At the GGA-PBEsol level, RuCo6Ni in Pm (-2.25% uniaxial strain along [001], other dimensions held) shows a density of states within about 0.2 eV of the Fermi energy of 1.390 states/eV per atom, a spin polarisation of the electronic states near the Fermi level of -30.25 %, a largest atomic spin magnetic moment of 1.624 μ_B and a longitudinal stress in uniaxial tension (+) or compression (−) of -10.37 GPa.
At the GGA-PBEsol level, Na3Cu5O4 in Cm ((001) biaxial strain, ε_∥ = -2.4%, ε_⊥ = 0) shows a nearest-neighbor distance averaged over all atoms of 1.919 angstrom, a minimum first-shell coordination distance d_min of O of 1.773 angstrom and a largest O–ligand distance in the first coordination shell of 1.843 angstrom.
According to GGA-PBEsol, Ag3CuNi2Sn2 in Pm has a density of states within about 0.4 eV of the Fermi energy of 0.418 states/eV per atom.
At the AM05 level, PdNi3 in P4/mmm (uniaxially strained by -2.4% along [110]) shows a density of states within about 0.2 eV of the Fermi energy of 1.812 states/eV per atom, a spin polarisation of the electronic states near the Fermi level of -78.44 % and a largest atomic spin magnetic moment of 0.704 μ_B.
At the GGA-PBEsol level, FePdB2 in I-4m2 (remark: doubtful: it includes the strain energy of another functional's geometry) shows a formation energy per atom of -0.21 eV atom⁻¹.
At the PET-OMat-S (machine-learned potential) level, ordered NiAs0.5Sb0.5 in Cm shows a lowest Γ-point phonon frequency excluding acoustic modes (imaginary reported as negative) of 23.19 cm^-1.
According to DFT-LDA, ordered W0.5Mo0.5Te2 in P-6m2 has a C33 of 52.36 GPa, a C44 of 26.00 GPa and a ν_H of 0.176.
At the GGA-PBEsol level, La2ScTi in Pmm2 shows a formation energy per atom of 0.32 eV atom⁻¹.
At the PET-OMat-S (machine-learned potential) level, PtCoNi2B2 in Fmm2 shows a G_Hill of 59.07 GPa and a Young's modulus (Voigt–Reuss–Hill average) of 164.5 GPa.
According to rigid-ion Morse (force field), ZrTiO4 in I-4m2 (+1% uniaxial strain along [110]) (remark: without LO-TO splitting) has a highest-frequency Γ mode without LO–TO splitting of 932 cm^-1. As measured, unstrained ZrTiO4 (zirconium titanate, Zr/Ti disordered, Pbcn) has a highest zone-centre phonon of 790 cm⁻¹ (powder, Raman spectroscopy).
At the GGA-PBE level, ordered Si3.5Ge1.5C2 in Cm (uniaxially strained by +3% along [001]) shows a density of states within about 0.4 eV of the Fermi energy of 0.140 states/eV per atom, a strain energy per atom of 5.823 meV per atom and a longitudinal stress in uniaxial tension (+) or compression (−) of 4.864 GPa.
At the GGA-PBEsol level, Li2CaGeO4 in I-42m (-1% biaxial strain parallel to (001)) (remark: doubtful) shows a hole effective mass (harmonic mean over directions) of 2.774 mₑ.